Within DFT (PBE), zinc-blende magnesium selenide is found to have a mean atomic volume of 27.6 A^3/atom. Within PBE+D3, Al<sub>6</sub>N<sub>5</sub>P (space group P3m1) is found to have a mean atomic volume of 11.8 A^3/atom. Within PET-OMAD-S+D3(BJ) (machine-learned potential), GaAlP<sub>2</sub> (space group Pmn2<sub>1</sub>) (biaxial ε<sub>∥</sub> = +3%, (001) plane) is found to have a mean atomic volume of 20.3 A^3/atom. TiSn<sub>2</sub>S<sub>2</sub>Se<sub>4</sub> (space group P3m1) (uniaxial strain ε = -1% along [11-20]) was studied in CHGNet 0.3.0+D3(BJ) (machine-learned potential), where its mean atomic volume equals 22.3 A^3/atom. PbSrNb<sub>2</sub>O<sub>6</sub> (space group P4/mmm) (biaxial ε<sub>∥</sub> = +1.2%, (001) plane) was studied in PET-OMAD-S (machine-learned potential), where its mean atomic volume equals 13.3 A^3/atom. RbPbFeF5 (space group Imma) was studied in PBE+U, where its mean atomic volume equals 19.9 A^3/atom. Within PET-MAD-S 1.6 (machine-learned potential), Ga<sub>3</sub>Al<sub>2</sub>N<sub>5</sub> (space group I-4m2) (uniaxial strain ε = +0.5% along [001]) is found to have a mean atomic volume of 11.0 A^3/atom. Within DFT (PBE), rock-salt aluminium antimonide is found to have a mean atomic volume of 23.8 A^3/atom. In experiments on AlSb (F-43m), the volume is 28.86 Å³/atom (diffraction). Within MACE-MPA-0 (machine-learned potential), NaLaHfTiO6 (space group F-43m) is found to have a mean atomic volume of 12.8 A^3/atom. Within DFT (PBE), Fe<sub>2</sub>PtNi (space group I4/mmm) is found to have a mean atomic volume of 12.7 A^3/atom. Within DFT (PBEsol), TaNbP<sub>2</sub> (space group Pc) (Pc chemical order, 38% hetero-pairs) is found to have a mean atomic volume of 15.5 A^3/atom. Within MACE-MPA-0 (machine-learned potential), Al<sub>5</sub>P<sub>2</sub>As<sub>2</sub>Sb (space group I-4m2) is found to have a mean atomic volume of 23.3 A^3/atom. In4ClBr3 (space group Cmmm) was studied in PET-MAD-S 1.6 (machine-learned potential), where its mean atomic volume equals 30.5 A^3/atom. Within PBE+D3(BJ), zinc-blende gallium(III) antimonide (space group F-43m) is found to have a mean atomic volume of 28.8 A^3/atom. zinc telluride (space group F-43m) was studied in DFT (PBE), where its mean atomic volume equals 29.8 A^3/atom. Experiment gives it a volume of 28.22 Å³/atom (diffraction). Within DFT (PBEsol), Ge<sub>3</sub>Si<sub>3</sub>N<sub>8</sub> (space group C2) (biaxial ε<sub>∥</sub> = -1.6%, (001) plane) is found to have a mean atomic volume of 10.2 A^3/atom. Within DFT (PBEsol), Mg<sub>2</sub>ZnO<sub>3</sub> (space group P-3m1) (uniaxial strain ε = +1.6% along [0001]) is found to have a mean atomic volume of 9.6 A^3/atom. AgO<sub>4</sub>I (space group I-42m) was studied in vdW-DF-C09, where its mean atomic volume equals 15.3 A^3/atom. When AgO4I (I41/a) is measured, the volume is 14.51 Å³/atom (diffraction). W2MoO9 (space group Cmmm) (-1% biaxial strain in the (001) plane) was studied in DFT (PBEsol), where its mean atomic volume equals 14.7 A^3/atom. B2 AuZn (at 10 GPa) was studied in DFT (PBEsol), where its mean atomic volume equals 14.4 A^3/atom. Measurements on AuZn (Pm-3m) at ambient pressure find a volume of 15.48 Å³/atom (diffraction). Within SevenNet-l3i5 (machine-learned potential), Ga<sub>2</sub>Al<sub>3</sub>As<sub>3</sub>Sb<sub>2</sub> (space group R3m) is found to have a mean atomic volume of 26.3 A^3/atom. AgCuAl<sub>2</sub> (space group P4mm) was studied in rev-vdW-DF2, where its mean atomic volume equals 15.3 A^3/atom. Within GFN1-xTB (tight binding), InB7N8 (space group Amm2) (at 1 GPa) (remark: doubtful: it relaxed to a cell whose proportions differ from the given one's by over 8%) is found to have a mean atomic volume of 10.9 A^3/atom. Within DFT (PBE), KTlO2 (space group R-3m) is found to have a mean atomic volume of 16.4 A^3/atom. SiGe<sub>2</sub>Sb<sub>4</sub> (space group P2<sub>1</sub>/m) was studied in MACE-MPA-0 (machine-learned potential) (remark: doubtful: it relaxed to a cell whose proportions differ from the given one's by over 8%), where its mean atomic volume equals 31.9 A^3/atom. Within PBE+D3(BJ), PtSSe (space group P3m1) (uniaxial strain ε = +1% along [1-100]) is found to have a mean atomic volume of 18.4 A^3/atom. Within DFT (PBE), TiNbGe<sub>2</sub>Si<sub>2</sub> (space group C2) (biaxial ε<sub>∥</sub> = +1.6%, (100) plane) is found to have a mean atomic volume of 15.8 A^3/atom. InNaO (space group P4/mmm) was studied in rev-vdW-DF2, where its mean atomic volume equals 17.3 A^3/atom. WSiC<sub>2</sub> (space group P3m1) (biaxial ε<sub>∥</sub> = +0.75%, (0001) plane) was studied in DFT (PBE), where its mean atomic volume equals 11.8 A^3/atom. gallium monoselenide (space group P6<sub>3</sub>/mmc) (biaxial ε<sub>∥</sub> = +3%, (11-20) plane) was studied in DFT (PBE), where its mean atomic volume equals 22.5 A^3/atom. When unstrained GaSe (P-6m2) is measured, the volume is 24.14 Å³/atom (diffraction). Within DFT (r2SCAN), La<sub>2</sub>Pd<sub>2</sub>ZnSn (space group Pc) (biaxial ε<sub>∥</sub> = -2.4%, (100) plane) is found to have a mean atomic volume of 23.5 A^3/atom. Within DFT (PBEsol), tetragonal perovskite SrTaNO<sub>2</sub> is found to have a mean atomic volume of 12.8 A^3/atom.